DFT results

## Ge3As4 (No. 215)
r²SCAN+rVV10 results
calculated min. direct gap: 0.42 eV

## AuNbS2 (No. 194)
DFT-PBEsol results
volumetric mass density: 8.13 g/cm^3
density of states at the Fermi level: 0.11 per eV per atom

## Sr4Sb2O (No. 107)
DFT (r2SCAN) results
volume: 30.7 A^3/atom

## K2MgGeI6 (No. 146)
r²SCAN+rVV10 results
magnetic moment: 0.00 Bohr magnetons per atom

## defect chalcopyrite cadmium indium telluride
r²SCAN+rVV10 with independent particles and r²SCAN+rVV10's gap, where absorption reaches 1 per μm results
absorption onset (α = 1 μm⁻¹): 1.42 eV

## Nb2FeC (P63/mmc)
r²SCAN, from the Fermi surface results
average plasma frequency: 3.45 eV

## orthorhombic distrontium germanide (No. 62)
r²SCAN+rVV10 results
volume: 33.1 A^3/atom
experiment: volume = 33.67 Å³/atom (diffraction)

## RaTeI (P4bm), gap: own, wavelength: 589, thickness: 500
r²SCAN with independent particles and r²SCAN's gap results
spread in the absorption edge across light polarizations: 1.69 eV
absorption coefficient at 589 nm: 14.01 per μm
theoretical maximum solar cell efficiency for a film 500 nm thick: 31.2 %
IPA optical dielectric constant: 7.57